Simulation summary

We ran r2SCAN on SiC3 (Pnma) and found that its V/N is 16 Å³/atom.
We ran HSE06 on Na5SrNbP4 (Cmc2_1) and found that its V/N is 25 Å³/atom.
We ran rev-vdW-DF2 on In4Ta4MoSe10 (P-3m1) and found that its V/N is 23 Å³/atom.
When LaMgAsO (P4/nmm) is calculated with HSE06, the V/N is 20 Å³/atom.
We ran r2SCAN on L12-ordered CoNi3 and found that its V/N is 11 Å³/atom.
We ran r2SCAN on Li2ThAs2 (P-3m1) and found that its V/N is 22 Å³/atom.
When GaAlO3 (R-3) is calculated with r2SCAN, the V/N is 9 Å³/atom.
When hexagonal YSF is calculated with r2SCAN, the V/N is 20 Å³/atom. Experiment gives YSF (P63/mmc) a volume of 19.88 Å³/atom (diffraction).
We ran HSE06 on BaSnIr2O6 (R-3) and found that its V/N is 16 Å³/atom.
When MgCd2As2 (I4_1/acd) is calculated with r2SCAN+rVV10, the V/N is 25 Å³/atom.
When CH3BO2N2 (P2_1) is calculated with HSE06+D3, the V/N is 8 Å³/atom.
We ran r2SCAN+D4 on tetragonal scheelite BiVO4 and found that its V/N is 13 Å³/atom. In the lab, BiVO4 (Pbcn) shows a volume of 13.51 Å³/atom (diffraction).